{"formula": "TiMoTaC3", "sg": "P3m1", "case": "P = 4 GPa", "xc": "HSE06", "V/N [A^3/atom]": 10}
{"formula": "1T-PdSe2", "sg": "P-3m1", "case": "uniaxial strain ε = -2.4% along [0001]", "xc": "MACE-MPA-0 (machine-learned potential)", "V/N [A^3/atom]": 20, "experiment": "unstrained PdSe2 (Pbca): volume = 21.20 Å³/atom (diffraction)"}
{"formula": "In5AlP4Sb2", "sg": "Cm", "case": "uniaxial strain ε = +0.5% along [010]", "xc": "r²SCAN", "V/N [A^3/atom]": 28}
{"formula": "Mg4CdHgCu2Se8", "sg": "Pm", "xc": "PET-MAD-S 1.6 (machine-learned potential)", "V/N [A^3/atom]": 25}
{"formula": "CoNiSi", "sg": "Pnma", "case": "P = 5 GPa", "xc": "MACE-MPA-0 (machine-learned potential)", "V/N [A^3/atom]": 10}
{"formula": "Mn2B", "sg": "Fddd", "xc": "PBEsol", "V/N [A^3/atom]": 9, "experiment": "Mn2B (I4/mcm): volume = 9.29 Å³/atom (diffraction)"}
{"formula": "Sc6IrCo5", "sg": "Cmmm", "case": "uniaxial strain ε = +3% along [001]", "xc": "r²SCAN", "remark": "doubtful", "V/N [A^3/atom]": 16}
{"formula": "Pd5Ni4", "sg": "Immm", "xc": "MEAM (force field)", "V/N [A^3/atom]": 13}
{"formula": "Ca2Ni3CuSnSi", "sg": "P3m1", "xc": "AM05", "V/N [A^3/atom]": 18}
{"formula": "Zn2InSb2", "sg": "I4/mmm", "case": "-2.4% (110) biaxial strain", "xc": "r²SCAN+SOC", "V/N [A^3/atom]": 25}
{"formula": "zinc-blende ZnS", "sg": "F-43m", "xc": "Stillinger-Weber (force field)", "V/N [A^3/atom]": 20, "experiment": "volume = 20.51 Å³/atom (diffraction)"}
{"formula": "CH4N2Se", "sg": "Pmc21", "xc": "HSE06+D3", "V/N [A^3/atom]": 12}
{"formula": "Mg3FeO4", "sg": "Cmmm", "xc": "r²SCAN+rVV10", "remark": "not the ground state", "V/N [A^3/atom]": 9}
{"formula": "wurtsalt ZnZrN2", "xc": "vdW-DF3-opt1", "V/N [A^3/atom]": 12}
{"formula": "Hf3In2", "sg": "R-3m", "case": "at 2 GPa", "xc": "r²SCAN", "V/N [A^3/atom]": 21}
{"formula": "Pb2STe", "sg": "R-3m", "xc": "PBEsol", "V/N [A^3/atom]": 29}
{"formula": "PbRuO3", "sg": "P21/m", "case": "P = 2 GPa", "xc": "MACE-MPA-0+D3(BJ) (machine-learned potential)", "remark": "doubtful: it relaxed to a cell whose proportions differ from the given one's by over 8%", "V/N [A^3/atom]": 13}
{"formula": "MnAl6", "sg": "Cmcm", "xc": "r²SCAN+rVV10", "V/N [A^3/atom]": 15}
{"formula": "AuCu3-type UPb3", "sg": "Pm-3m", "xc": "HSE06", "remark": "not the ground state; doubtful: the cell isn't fully relaxed", "V/N [A^3/atom]": 29, "experiment": "volume = 27.36 Å³/atom (diffraction)"}
{"formula": "YCuSnS3", "sg": "P21/m", "case": "-1.5% (001) biaxial strain", "xc": "PBEsol", "V/N [A^3/atom]": 20}
{"formula": "ScInGaCrO6", "sg": "R3", "xc": "PET-OMat-S (machine-learned potential)", "V/N [A^3/atom]": 11}
{"formula": "Pb3NiO4", "sg": "R-3c", "xc": "PBEsol", "V/N [A^3/atom]": 16}
{"formula": "C7H7IN2S", "sg": "P-1", "case": "P = 2 GPa", "xc": "PET-OMAD-S+D3(BJ) (machine-learned potential)", "remark": "doubtful: it relaxed to a cell whose proportions differ from the given one's by over 8%", "V/N [A^3/atom]": 10}
{"formula": "SrCa3Hf4Sb8", "sg": "R-3m", "case": "at 2 GPa", "xc": "PBEsol", "V/N [A^3/atom]": 27}